DFT results

FeScSb2O6 (P1); r²SCAN+U+rVV10; theoretical minimum direct band gap: 1.76 eV
Y₃MoN₅ (#129); r2SCAN meta-GGA; theoretical minimum direct band gap: 1.66 eV
BeSiO₃ (#12); HSE06 hybrid DFT; theoretical minimum direct band gap: 7.77 eV
Ac₄Ni₃Pt₂Hf₅Ge₄As₂F₁₀ (#160); HSE06 hybrid DFT; theoretical minimum direct band gap: 1.16 eV; mass density: 9.69 g/cm^3; ΔE vs. competing phases: 23 meV per atom
Li₂O (lithium oxide) (#225); r2SCAN meta-GGA; theoretical minimum direct band gap: 6.14 eV
TlMg₂RuO₆ (#146); HSE06 hybrid DFT; theoretical minimum direct band gap: 2.58 eV; mass density: 6.71 g/cm^3
Ag₂InSbO₆ (#7); r²SCAN+rVV10; theoretical minimum direct band gap: 0.28 eV
Zn3Sb2As4 (C2/c); r²SCAN+rVV10; theoretical minimum direct band gap: 0.43 eV
LuB3O6 (Pca21); HSE06 hybrid DFT; theoretical minimum direct band gap: 7.82 eV
HfOS (P213); HSE06 hybrid DFT; theoretical minimum direct band gap: 4.78 eV; theoretical band gap including spin-orbit coupling: 3.89 eV
GdZrO₄ (#2); r2SCAN meta-GGA; theoretical minimum direct band gap: 0.92 eV
BaPbO2 (C2/c); r²SCANh; theoretical minimum direct band gap: 2.75 eV; mass density: 7.85 g/cm^3; ΔE vs. competing phases: 65 meV per atom
NbAsO3 (P-1); r²SCAN+rVV10; theoretical minimum direct band gap: 0.54 eV
TiSbCO₅ (#12); r²SCAN+U+rVV10; theoretical minimum direct band gap: 2.41 eV
AgCu₂AsS₄ (#121); HSE06 hybrid DFT; theoretical minimum direct band gap: 1.23 eV
CuSiO3 (Pbam); r²SCAN+U; theoretical minimum direct band gap: 2.40 eV; vs expt.: CuSiO3 (dehydrated dioptase, R-3): band gap = 3.52 eV (powder, 300 K, UV-VIS reflectance)